DFT results

## Cd3Ge2N6Si (#12)
LDA results
volume: 10.4 Å³ per atom

## ordered CdHf0.5Ti0.5O3 (#146), under biaxial strain of -1% in the (0001) plane
GGA-PBEsol results
volume: 11.8 Å³ per atom

## HT-clinoenstatite MgO3Si
GGA-PBE results
mean electron mass: 0.43 electron masses

## C2ScTi (#166), uniaxial strain ∥ [0001]: -2%
RPBE results
density of states within about 0.2 eV of the Fermi level: 0.439 states/eV per atom
mean Fermi velocity: 5.691 10⁵ m/s

## AgBiS2 (#141)
RPBE results
remark: doubtful: it includes the strain energy of another functional's geometry
energy relative to the R-3m structure: 38.98 meV/atom

## ZnTiO3 (Pna21), +1.5% biaxial strain in the (001) plane
PET-OMat-S+D3(BJ) (machine-learned potential) results
lowest optical phonon at the zone centre (negative if imaginary): 60.31 cm⁻¹

## B2 AlNi (Pm-3m), +4.5% biaxial strain in the (111) plane, other dimensions held
GGA-PBE results
calculated band gap: 0.00 eV
experimental value: unstrained AlNi (CsCl structure, Pm-3m): band gap = 0 eV (metallic, no gap)

## CGe (#166)
GGA-PBE results
lowest optical phonon at the zone centre (negative if imaginary): 134.7 cm⁻¹

## hexagonal MoP
r²SCAN results
density of states within about 0.2 eV of the Fermi level: 0.380 states/eV per atom
mean Fermi velocity: 6.281 10⁵ m/s

## In2O3 (#164)
GGA-PBE results
lowest optical phonon at the zone centre (negative if imaginary): 89.28 cm⁻¹

## pyrargyrite (Ag3S3Sb) (#161), under an applied pressure of 1 GPa
PW91 results
calculated band gap: 0.79 eV
experimental value: Ag3S3Sb (pyrargyrite, R3c) at ambient pressure: band gap = 1.84 eV (powder, diffuse reflectance spectroscopy)

## ordered Hf0.5Zr0.5O2 (#7)
LDA+U results
mean electron mass: 1.84 electron masses

## ordered Si0.5Sn0.5 (#225)
optB88-vdW results
longitudinal speed of sound in a polycrystal: 4.091 km/s
transverse speed of sound in a polycrystal: 2.132 km/s
elastic Debye temperature: 247.0 K

## SrHfSb2Te2 (P4mm)
GGA-PBEsol results
lattice constant a: 4.225 Å
lattice constant c: 9.279 Å
density: 7.668 g/cm³
mean distance to the nearest neighbour: 3.044 Å

## CNb3O2 (#164), same cell size and shape as Nb3CN2
RPBE results
density of states within about 0.4 eV of the Fermi level: 0.576 states/eV per atom

## AlO4P (#82)
GGA-PBEsol results
shear modulus (Hill average): 21.22 GPa
Young's modulus (Hill average): 46.20 GPa
elastic constant C11: 64.34 GPa
elastic constant C12: -28.44 GPa
elastic constant C13: 12.25 GPa
experimental value: AlO4P (berlinite, P3121): shear modulus = 33 GPa (single crystal, 298 K, isotropic average)

## Fe2As3O10 (P21/m)
r²SCAN results
net moment: 0.00 μB per atom

## ordered Ta0.5Nb0.5Ru3 (#123)
GGA-PBEsol results
density of states within about 0.2 eV of the Fermi level: 1.136 states/eV per atom

## AgCoCu (#156), +3% shear deformation between [11-20] and [0001]
GGA-PBEsol results
mean distance to the nearest neighbour: 2.517 Å
shortest distance from Ag to its first shell of neighbours: 2.639 Å
longest distance from Ag to its first shell of neighbours: 2.761 Å

## Cd2Te3Zn (#119), under biaxial strain of -3% in the (001) plane
PBE0 results
calculated smallest direct gap: 2.146 eV

## CaZnO2 (P-4m2)
rigid-ion Morse (force field) results
remark: doubtful: it relaxed to a cell whose proportions differ from the given one's by over 8%
volume: 12.6 Å³ per atom

## CoNi3B2 (Fmm2)
GGA-PBEsol results
net moment: 0.14 μB per atom

## NZr (#194), uniaxial strain ∥ [0001]: +0.5%
r²SCAN results
remark: without LO-TO splitting
top optical phonon: 613 cm⁻¹

## Co7MgO8 (#156), uniaxial strain ∥ [0001]: +0.75%
MACE-MPA-0 (machine-learned potential) results
remark: not the ground state
volume: 12.4 Å³ per atom

## Pd2Si (#189)
LDA results
lattice constant a: 6.415 Å
lattice constant c: 3.424 Å
density: 9.836 g/cm³
mean distance to the nearest neighbour: 2.434 Å
shortest distance from Si to its first shell of neighbours: 2.386 Å
longest distance from Si to its first shell of neighbours: 2.613 Å
experimental value: a = 6.49, c = 3.45 Å (C22 type), density = 9.59 g/cm³

## NbS4W, 2D form, biaxial in-plane strain ε = +2%
CHGNet 0.3.0 (machine-learned potential) results
energy relative to the unstrained cell: 7.800 meV/atom
mean in-plane stress, positive in tension: 2.013 N/m

## BiSbSe2Te (#160)
PET-MAD-S 1.6+D3(BJ) (machine-learned potential) results
bulk modulus: 35 GPa
experimental value: BiSbSe2Te (alloy, R-3m): bulk modulus = 46.5 GPa (high-pressure X-ray diffraction)

## ordered YSc0.5In0.5N2 (#10)
r²SCAN results
mean electron mass: 0.32 electron masses

## Ni3PtSi4 (#26)
r²SCAN results
energy of formation: -0.52 eV per atom

## LiNbO3-type LiO3Ta
PET-MAD-S 1.6+D3(BJ) (machine-learned potential) results
volume: 10.3 Å³ per atom
experimental value: volume = 10.57 Å³/atom (293 K, diffraction)

## CuSe2O5 (C2/c), -1.5% biaxial strain in the (010) plane
r2SCAN+D3(BJ) results
remark: not the ground state
lattice constant a: 12.07 Å
lattice constant b: 4.970 Å
lattice constant c: 7.677 Å
density: 4.702 g/cm³
mean distance to the nearest neighbour: 1.733 Å
shortest distance from Se to its first shell of neighbours: 1.677 Å
experimental value: CuSe2O5 (monoclinic C2/c): a = 12.272, b = 4.856, c = 7.975 Å (powder X-ray diffraction, on the paper's own axes)

## NdInOS (P4/nmm)
MACE-MPA-0 (machine-learned potential) results
remark: without LO-TO splitting
top optical phonon: 472 cm⁻¹